Zn3STe2 (P3m1), under uniaxial strain of +1% in the [1-100] direction by PBEsol -> V/N 25 Å3/atom
Ta2Ni2AlIn (P-4m2), on the lattice of Ta2Pt2AlIn by PBEsol -> elastic modulus C44 58.26 GPa, Poisson's ratio (Hill) 0.203, longitudinal sound speed in the polycrystalline material 4.257 km/s, polycrystalline shear wave velocity 2.598 km/s, θ_D from the mean sound velocity 320.6 K
Cs2HAuCl6 (I4/mmm) by HSE06 -> formation enthalpy -1.1 eV/atom
WV2C (Cmcm), under uniaxial strain of +3% in the [100] direction by r²SCAN -> d_max from V to its first coordination shell 2.411 angstrom, mean transverse normal strain -0.920 %
LaCoAuGa2 (P4/nmm) by optPBE-vdW -> formation enthalpy -0.5 eV/atom
Ga4AlAs2Sb3 (Imm2) by PET-OMAD-S (machine-learned potential) -> formation enthalpy -0.2 eV/atom
Cu8GaGe2 (Immm), lattice fixed to that of Ni8GaGe2 by r²SCAN -> mean nearest-neighbour (NN) spacing 2.394 angstrom, average distance from the Cu site to its first coordination shell 2.532 angstrom
trigonal Se (P3121), +1.5% shear strain between [11-20] and [0001] by r²SCAN+D3(BJ) (remark: doubtful: it relaxed to a cell whose proportions differ from the given one's by over 8%) -> hole effective mass m_h* harmonically averaged over directions 0.359 mₑ, optical transition energy (median) 3.393 eV, total energy per atom referenced to zero strain 0.425 meV/atom, σ_shear 0.328 GPa; vs lab value: unstrained Se (trigonal, P3121): hole mass = 1.4 m_e (density-of-states)
Tl2PuCl6 (P-3m1) by HISS -> hole effective mass m_h* harmonically averaged over directions 1.239 mₑ, largest local spin magnetic moment μ_spin 3.933 μ_B
Co2PdSi2 (P3m1) by r²SCAN -> total magnetic moment per atom 0.3 μ_B/atom
Nb2Fe3Mo (R-3m) by PBEsol -> V/N 13 Å3/atom
C12H8AgN5Se3 (C2) by HSE06+D3(BJ) -> calculated E_gap 1.3 eV
Y2CoWO6 (R-3), lattice fixed to that of Y2CoCrO6 by r²SCAN-L -> total magnetic moment per atom 0.3 μ_B/atom
Ti5RuFe4 (P4/mmm) by SevenNet-0 (machine-learned potential) -> min. optical phonon freq. at Γ (imag. as negative) 37.55 cm^-1
Hg3ZnS2Te2 (P3m1), +2.4% biaxial strain in the (0001) plane by Stillinger-Weber (force field) -> V/N 28 Å3/atom
MnAgCuAl (F-43m), (001) in-plane biaxial strain of -1% by LDA -> total magnetic moment per atom 0.9 μ_B/atom
GaAlAs2 (C2/m) by SG4 -> V/N 23 Å3/atom
Ge4RuP4 (P1) by PBEsol+DMFT -> largest paramagnetic-state d-shell local moment at long times 0.052 μ_B, largest instantaneous d-electron local moment 1.356 μ_B
CoNiAl4O8 (F-43m) by PBEsol (remark: not the ground state) -> min. optical phonon freq. at Γ (imag. as negative) 184.9 cm^-1
HfTi3C2N2 (Pmmm), (001) in-plane biaxial strain of -1% by GFN1-xTB (tight binding) -> total energy per atom referenced to zero strain 2.308 meV/atom, mean biaxial stress (tension positive) -4.317 GPa
C22H14 (P-1), pressure: 1 GPa by HSE06+D3 -> lattice parameter along the a axis 6.069 angstrom, b 7.512 angstrom, unit-cell parameter c 14.20 angstrom, crystallographic density D_x 1.471 g/cm^3, mean nearest-neighbour (NN) spacing 1.150 angstrom, shortest C nearest-neighbour distance 1.082 angstrom; vs lab value: C22H14 (P-1): a = 6.266, b = 7.775, c = 14.53 Å (single crystal, 300 K, single-crystal XRD, on the paper's own axes)
P4Se2S3 (C2/c), on the lattice of As4Se2S3 by r²SCAN+rVV10 -> optical transition energy (median) 4.510 eV
Ti5TaSb2 (P-4m2), under uniaxial strain of -2% in the [001] direction by MACE-MPA-0 (machine-learned potential) -> total energy per atom referenced to zero strain 4.729 meV/atom, uniaxial stress (tension positive) -4.381 GPa
spinel ZnGa2O4 (Fd-3m), (001) in-plane biaxial strain of +1% by GFN1-xTB (tight binding) -> V/N 12 Å3/atom